DFT results

CdLaTl in P63/mmc by DFT (r2SCAN) -> computed band-gap energy 0.00 eV
half-Heusler MgPdSb by DFT (r2SCAN) -> formation energy per atom -0.67 eV/atom
Ge3IrLa2 in P6/mmm by DFT (r2SCAN) -> average volume per atom 23.0 Å3/atom
Ba5OS4 in R-3m by DFT (r2SCAN) -> bulk modulus B 48 GPa
B2 TiZn in Pm-3m by DFT (r2SCAN) -> crystallographic density D_x 6.18 g/cc, energy relative to competing phases 33 meV per atom, atomisation energy per atom 3.31 eV/atom, N(E_F) 0.23 per eV per atom
chalcopyrite silver aluminum telluride by r2SCAN+rVV10 -> bulk modulus B 50 GPa
Al2Ba3F2O5 in I4/mmm by DFT (r2SCAN) -> formation energy per atom -3.37 eV/atom
SeSn4Te3 in P2/c by r2SCAN+rVV10 -> total magnetic moment per atom 0.00 μB per atom
NiWO4 in P2/c, start: r²SCAN by G₀W₀@r2SCAN -> fundamental gap from single-shot GW on top of r²SCAN 3.48 eV, minimum spin-conserving direct band gap (r2SCAN+G0W0) 3.55 eV, CBM exchange splitting ΔE_ex (G₀W₀/r²SCAN) 0.00 eV, valence band edge spin splitting (G0W0 on r2SCAN) 0.00 eV; vs measured: optical gap = 3.0 eV (from a Tauc plot that assumes an indirect gap, at room temperature, by optical absorption, on a platelet of compacted powder)
BiInS3 in P21/m by derived from G₀W₀@HSE06 -> one-shot GW bandgap correction ΔE_g on top of HSE06 0.20 eV
wurtzite zinc telluride in P63mc by r2SCAN+rVV10 -> shear modulus 25 GPa, elastic modulus 64 GPa; vs measured: ZnTe (F-43m): shear modulus = 23 GPa (polycrystal, 298 K), Young's modulus = 61.1 GPa
Ag2CdGeSe2Te2 in C2 by r2SCAN+rVV10 -> formation energy per atom -0.25 eV/atom
ClLa4N2 in R-3m by r2SCAN+rVV10 -> average volume per atom 23.6 Å3/atom
calcite-type FeBO3 in R-3c by DFT (r2SCAN) -> bulk modulus B 193 GPa; vs measured: bulk modulus = 200.1 GPa (rhombohedral calcite-type, low-pressure high-spin, single crystal, 298 K, single-crystal XRD)
fluorite protactinium dioxide by DFT (r2SCAN) -> bulk modulus B 220 GPa
Ge5Mn12 in R32 by DFT (r2SCAN) -> formation energy per atom -0.14 eV/atom